Simulation summary

Within WC, Sb2Al2N3P (P3m1) is found to have a computed band gap of 0.00 eV. monoclinic Li2GeI4 (C2/m) (on the lattice of Li2SnI4) was studied in DFT-HSE06, where its computed band gap equals 2.88 eV. Within LMBJ, monoclinic ordered Al1.5Ga0.5O3 (Pc) (+2% uniaxial strain along [010]) is found to have a computed band gap of 6.36 eV. When Al1.5Ga0.5O3 (alloy, R-3c) is measured, the band gap is 7.88 eV (film, XPS energy-loss onset). Within DFT-HSE06, YCd2PO6 (R-3) is found to have a computed band gap of 3.61 eV. Ba4SrAu2S7O (Cm) was studied in GW (G₀W₀@r2SCAN), where its computed band gap equals 1.62 eV. zinc-blende magnesium telluride (+1.2% uniaxial strain along [110]) was studied in DFT-HSE06, where its computed band gap equals 3.22 eV. As measured, unstrained MgTe (F-43m) has a band gap of 3.5 eV (quoted in the Experimental column of Table 1). tetragonal SrSe3 (P-421m) was studied in WC, where its computed band gap equals 1.02 eV. Pb6CdSe7 (I4/mmm) was studied in SCAN, where its computed band gap equals 0.75 eV. Within AM05, CaBeF4 (I41/a) is found to have a computed band gap of 8.20 eV. hexagonal ordered Fr3SeI0.5Br0.5 (P-6m2) (+2% biaxial strain in the (0001) plane) was studied in DD-r2SCANH, where its computed band gap equals 3.14 eV. Within N12, cubic Rb2NaAsF6 (Fm-3m) is found to have a computed band gap of 4.86 eV. monoclinic ordered Hf0.5Ti2.5MoGa2 (C2/m) was studied in DFT-HSE06, where its computed band gap equals 0.00 eV. trigonal NbTi2C2N (P3m1) (on the lattice of HfTi2C2N) was studied in HSE12+SOC, where its computed band gap equals 0.00 eV. zinc-blende aluminium phosphide (F-43m) (+2% uniaxial strain along [110], other dimensions held) was studied in DD-r2SCANH, where its computed band gap equals 2.42 eV. Measurements on unstrained AlP (F-43m) find a band gap of 2.45 eV (300 K, indirect absorption edge). hexagonal CsLiS (P-6m2) was studied in HSE12, where its computed band gap equals 3.78 eV. Within DFT (LDA), Hg3In3As2PSe3 (Cm) (+4.5% biaxial strain in the (010) plane) is found to have a computed band gap of 0.00 eV.